Calculated properties

- monoclinic WZn (P21/m): DFT (PBEsol) atomic volume 15 Å3/atom
- monoclinic CdAu2F8 (C2/m): r2SCAN+rVV10 E_f -1.6 eV atom⁻¹
- tetragonal Ca5Bi2O2 (P4/mmm): HISS+SOC average electron effective mass 0.19 mₑ
- tetragonal FeCuS (P4/nmm): r2SCAN meta-GGA density of states within about 0.2 eV of the Fermi energy 0.409 states/eV per atom, polycrystalline shear modulus in the Voigt-Reuss-Hill approximation 30.38 GPa, Young's modulus (Voigt–Reuss–Hill average) 79.16 GPa, second-order elastic constant C11 222.4 GPa, second-order elastic constant C12 35.19 GPa, second-order elastic constant C13 31.16 GPa
- rhombohedral Cs2Rb2BeAsP (R3m): PET-OMAD-S (machine-learned potential) elastic Debye temperature θ_D 123.7 K
- orthorhombic AuCu (Pmmn): r2SCAN meta-GGA atomic volume 15 Å3/atom; vs lab value: AuCu (P4/mmm): volume = 14.39 Å³/atom (diffraction)
- PdAgO2 (Pmmm), -1% biaxial strain in the (001) plane: r2SCAN meta-GGA longest Pd–neighbour distance in the first coordination sphere 2.004 Å, strain perpendicular to the (001) plane 1.001 %
- orthorhombic F (Fmmm): HSE06+D3 (remark: doubtful: two programs disagree under rVV10) atomic volume 16 Å3/atom